Ca2Pt4ZnSi3 (No. 115) was studied in HSE03, where its N(E) within ~0.4 eV of E_F equals 0.446 states/eV per atom.

Within AM05, TiNbMoCo (No. 44) is found to have a N(E) within ~0.2 eV of E_F of 1.164 states/eV per atom and a Fermi velocity averaged over the Fermi surface of 2.769 10⁵ m/s.

Within DFT-r2SCAN, BaCuAs (No. 187) is found to have a lattice parameter a of 4.312 angstrom, a unit cell dimension c of 4.660 angstrom, a theoretical density of 6.102 g/cm3, an average nearest-neighbor distance of 2.796 angstrom and an average distance between Ba and its 12 nearest neighbours of 3.410 angstrom.

A neutral sodium vacancy (V_Na) (site 1 of 3) in Na2MnSiSe4 (No. 81) (32-atom supercell) was studied in DFT-PBEsol, where its total magnetization of the cell equals 1 μB and its largest atomic spin magnetic moment equals 4.174 μB.

The (10-10) facet of In2AlAs3 (No. 186) (film thickness 3.6 Å) was studied in DFT-HSE06, where its calculated energy gap equals 2.26 eV.

Within HSEsol, TiTa2 (No. 139) is found to have a N(E) within ~0.4 eV of E_F of 1.331 states/eV per atom.

Within DFT-HSE06, the (010) facet of WRh5 (No. 38) (film thickness 4.1 Å) is found to have an E_vac − E_F of 4.15 eV.

The (001) facet of CrNi2 (No. 139) (film thickness 5.3 Å) was studied in DFT (LDA), where its N(E) within ~0.2 eV of E_F equals 1.218 states/eV per atom.

Within MACE-MPA-0 (machine-learned potential), SrCuCrAs2 (No. 119) is found to have a bulk modulus of 52 GPa.

Within vdW-DF-C09, a substitutional antimony impurity at the cadmium site (Sb_Cd) in CdZnO2 (No. 65) (on 1 of 8 sublattice sites) (remark: doubtful: it includes the strain energy of another functional's geometry) is found to have a ΔE_sub of 0.83 eV.

NiWO4 (P21/c) was studied in DFT-r2SCAN, where its lattice parameter a equals 5.514 angstrom, its lattice parameter b equals 4.679 angstrom, its unit cell dimension c equals 5.545 angstrom, its theoretical density equals 7.821 g/cm3, its average nearest-neighbor distance equals 1.912 angstrom and its conventional-cell β equals 114.5 °.

Ca3Co2O6 (R-3c) was studied in DFT-HSE06, where its calculated largest spacing between adjacent energy levels near the Fermi level equals 2.288 eV, its calculated energy of the lowest unoccupied state relative to the highest occupied state equals 2.288 eV and its largest atomic spin magnetic moment equals 3.091 μB. Experiment gives it an ordered moment of 5.3 μB (for Co, CoII site, long-period incommensurate structure, moments along c, neutron diffraction). Experiment gives Ca3Co2O6 (R-3c) a band gap of 1.35 eV (film, UV-visible absorption).

Within N12, neutral interstitial gallium (Ga_i) in Ca2AuGa (No. 225) (supercell size: 32 atoms, reference: pure elements) (remark: doubtful: it includes the strain energy of another functional's geometry) is found to have a ΔE_f of 0.80 eV.

Within DFT-r2SCAN, the (010) facet of Ca2Cu2Si (No. 15) (film thickness 11.0 Å) is found to have a N(E) within ~0.2 eV of E_F of 0.409 states/eV per atom.

Within DFT-HSE06, Si substituting for P (site 2 of 2) in RbP2H3O6 (P-1) (1 in 4) is found to have a calculated largest spacing between adjacent energy levels near the Fermi level of 4.488 eV, a calculated energy of the lowest unoccupied state relative to the highest occupied state of 2.200 eV, a total magnetization of the cell of 1 μB and a largest atomic spin magnetic moment of 0.118 μB.

half-Heusler ZrPdGe was studied in PBEsol+DMFT, where its largest lasting magnetic moment of any d shell in the paramagnetic regime equals 0.000 μB and its largest instantaneous d-shell magnetic moment equals 0.847 μB.

Within DFT-PBEsol, a substitutional calcium impurity at the yttrium site (Ca_Y) (site 2 of 2) in hexagonal yttrium indium oxide (No. 185) (on 1 of 6 sublattice sites) is found to have a total magnetization of the cell of 1 μB and a largest atomic spin magnetic moment of 0.090 μB.

Neutral interstitial lithium (Li_i) in RbLiTeCl6 (No. 149) (27-atom supercell) was studied in DD-r2SCANH, where its calculated largest spacing between adjacent energy levels near the Fermi level equals 2.536 eV, its total magnetization of the cell equals 1 μB and its largest atomic spin magnetic moment equals 0.185 μB.

ErMn2Ge2 (I4/mmm) was studied in DFT-PBEsol, where its lattice parameter a equals 3.886 angstrom, its unit cell dimension c equals 10.65 angstrom, its theoretical density equals 8.723 g/cm3, its average nearest-neighbor distance equals 2.518 angstrom and its shortest nearest-neighbor distance equals 2.390 angstrom. Experiment gives it a = 3.977, c = 10.845 Å (CeAl2Ga2 type).

A neutral sulfur vacancy (V_S) (site 1 of 2) in SnSTe (No. 160) (24-atom supercell) was studied in DFT-PBEsol, where its N(E) within ~0.4 eV of E_F equals 0.423 states/eV per atom.

The (100) facet of Mg2Cd2ZnS5 (No. 44) (film thickness 4.0 Å) was studied in DFT-HSE06, where its calculated energy gap equals 3.59 eV.

Within GW (G0W0@PBE), the (100) facet of CaBe2N2 (No. 140) (film thickness 8.3 Å) is found to have a calculated minimum direct band gap of 3.553 eV.

Within SG4, Cu substituting for Co in Y2CoZn (Fm-3m) (1 in 8) is found to have a N(E) within ~0.4 eV of E_F of 0.717 states/eV per atom.

Within DFT (LDA), a substitutional titanium impurity at the tungsten site (Ti_W) in WMo5Al2 (No. 115) (on 1 of 4 sublattice sites) is found to have a N(E) within ~0.4 eV of E_F of 0.437 states/eV per atom.

Within vdW-DF3-opt1, neutral interstitial selenium (Se_i) in Pb8Se3Te5 (No. 10) (32-atom supercell) is found to have a calculated largest spacing between adjacent energy levels near the Fermi level of 0.379 eV and a calculated energy of the lowest unoccupied state relative to the highest occupied state of 0.379 eV.

Within DFT-HSE06, Ba4SO3 (No. 64) is found to have an average distance between S and its 6 nearest neighbours of 3.026 angstrom.

Within HISS, iron on a lattice site (Fe_B) (6-fold site) in α-rhombohedral boron (on 1 of 48 sublattice sites) is found to have a calculated largest spacing between adjacent energy levels near the Fermi level of 1.515 eV, a calculated energy of the lowest unoccupied state relative to the highest occupied state of 1.515 eV, a total magnetization of the cell of 1 μB and a largest atomic spin magnetic moment of 0.836 μB. When undoped B (phase not stated) is measured, the band gap is 1.6 eV.

Within DFT-HSE06, Ag2TlAlS4 (No. 82) is found to have a volume of 23.5 A^3/atom.

The (110) facet of CoNiCu (No. 99) (film thickness 6.9 Å) was studied in DFT-r2SCAN, where its magnetic moment per atom equals 0.86 Bohr magnetons per atom.

As substituting for S (next to 3 Cd and 1 Zn) in Cd7ZnS2Se6 (Pm) (1 in 4) was studied in DFT-HSE06, where its calculated energy of the lowest unoccupied state relative to the highest occupied state equals 0.000 eV, its total magnetization of the cell equals 1 μB and its largest atomic spin magnetic moment equals 0.315 μB.

Within SG4, Hf20Pd11Pt (I4/mmm) is found to have a N(E) within ~0.4 eV of E_F of 0.777 states/eV per atom.

Within SevenNet-0 (machine-learned potential), tin disulfide (No. 225) is found to have a volume of 21.6 A^3/atom.